1. Ti2N2O (Cmc21, orthorhombic), under uniaxial strain of -4.5% in the [100] direction: DFT-r2SCAN calculated minimum direct energy gap 2.482 eV
2. ZnGeN2 (R-3m, rhombohedral): PET-OMat-S (machine-learned potential) (remark: without LO-TO splitting) highest Γ-point phonon frequency 594 cm^-1; vs experimental value: ZnGeN2 (Pna21): highest zone-centre phonon 785.9 cm⁻¹ (single crystal, polarized micro-Raman)
3. IrCoAl2 (P4/mmm, tetragonal): DFT-r2SCAN density of states N(E) averaged over approximately E_F ± 0.2 eV 0.227 states/eV per atom, average Fermi velocity 6.105 10⁵ m/s, spin polarization P close to the Fermi level 40.56 %, largest single-site spin moment (m_max) 0.672 μB
4. In2B3N3As2 (R3m, rhombohedral), pressure: 3 GPa: r²SCAN+rVV10 (remark: doubtful) density of states N(E) averaged over approximately E_F ± 0.2 eV 0.143 states/eV per atom
5. monoclinic Bi2Pd, starting from the P-1 structure: DFT (LDA) calculated energy band gap 0.0 eV; vs experimental value: band gap 0 eV (α, a metal, no gap)
6. AuAg3In (R3m, rhombohedral), ε_biax = -3% in the (0001) plane: DFT-PBEsol density of states N(E) averaged over approximately E_F ± 0.2 eV 0.269 states/eV per atom, average in-plane stress (tensile positive) -6.046 GPa
7. GeSiO4 (Cmmm), +2.25% shear strain between [001] and [100]: MACE-MPA-0+D3(BJ) (machine-learned potential) lowest Γ-point phonon frequency excluding acoustic modes (imaginary reported as negative) 186.6 cm^-1
8. 14H-SiC, ε_biax = +0.8% in the (0001) plane: GFN1-xTB (tight binding) strain-induced change in total energy 2.191 meV atom⁻¹, average in-plane stress (tensile positive) 3.838 GPa
9. InP, under uniaxial strain of -1.5% in the [110] direction: PBE0 calculated minimum direct energy gap 1.959 eV; vs experimental value: unstrained InP (F-43m): band gap 1.34 eV (298 K)
10. VMoSe2 (P-3m1, trigonal): DFT-PBE (remark: doubtful) density of states N(E) averaged over approximately E_F ± 0.2 eV 0.925 states/eV per atom, average Fermi velocity 3.707 10⁵ m/s
11. GaSBr, two-dimensional (2D) nanosheet: PBEsol+SOC hole eff. mass (directional harmonic avg.) 0.423 m_e
12. Al3P2As (P3m1, trigonal): PBEsol+D3(BJ) average volume per atom 21 Å^3/atom
13. Nb2O5 (Cmmm, orthorhombic), ε = +2% along [001], all other strain components zero: DFT-PBEsol (remark: doubtful) average electron effective mass 0.38 m_e; vs experimental value: unstrained Nb2O5 (phase not stated): electron mass 3 m_e (density-of-states)
14. B2 MgAg: DFT-r2SCAN density of states N(E) averaged over approximately E_F ± 0.2 eV 0.269 states/eV per atom, average Fermi velocity 13.27 10⁵ m/s, melting temperature 1065 K; vs experimental value: melting point 1094 K
15. K2SrSnCl6 (P4/mmm, tetragonal): MACE-MPA-0 (machine-learned potential) heat of formation -1.9 eV atom⁻¹
16. Sc2GaAlO6 (P-6m2, hexagonal): DFT-PBEsol hole eff. mass (directional harmonic avg.) 1.131 m_e
17. Sc2InGaO6 (P-6m2, hexagonal): PBEsol0 calculated minimum direct energy gap 4.877 eV
18. Al3PAs2 (I-4m2, tetragonal): DFT-PBEsol (remark: doubtful) average electron effective mass 0.31 m_e
19. MgZn3O4 (Pmm2, orthorhombic), pressure: 10 GPa: DFT-PBEsol (remark: without LO-TO splitting) highest Γ-point phonon frequency 611 cm^-1
20. AgAl5S8 (F-43m, cubic), pressure: 3 GPa: optB88-vdW average electron effective mass 0.23 m_e
21. Ge5SiN8 (R-3m, rhombohedral): DFT-PBEsol hole eff. mass (directional harmonic avg.) 0.756 m_e, Hill-averaged shear modulus G_H 179.3 GPa, Young's modulus E in the Hill approximation 432.2 GPa, C11 525.1 GPa, C12 126.7 GPa
22. SiO2 (Ima2, orthorhombic), ε_biax = +1.5% in the (100) plane: DFT-PBEsol strain-induced change in total energy 0.669 meV atom⁻¹, average in-plane stress (tensile positive) 0.396 GPa
23. In3Ga2P5 (R3m, rhombohedral): SevenNet-0 (machine-learned potential) average volume per atom 24 Å^3/atom
24. Sr2TiPbO6 (P4/mmm): DFT-PBE average electron effective mass 0.20 m_e